Simulation summary

[HSE06+D3] copper(II) fluoride (CuF2) [Fmm2, orthorhombic]: largest atomic moment = 0.81 μB, magnetisation = 0.00 T, lead of parallel spins over the best other order = -6 meV per magnetic atom [experimental value: CuF2 (monoclinic distorted rutile, P21/c): ordered moment = 0.75 μB (for Cu, neutron powder diffraction)]
[DFT-r2SCAN] hafnium iridium zinc antimonide (Hf3Ir2ZnSb4) [I-42d, tetragonal]: volume = 20 Å³ per atom
[DFT-r2SCAN] TiB3O6 [P6_3/m, hexagonal]: shear modulus = 24 GPa, Young's modulus = 56 GPa
[DFT-r2SCAN] Zr3C2Te [P6_3/mmc, hexagonal]: volume = 16 Å³ per atom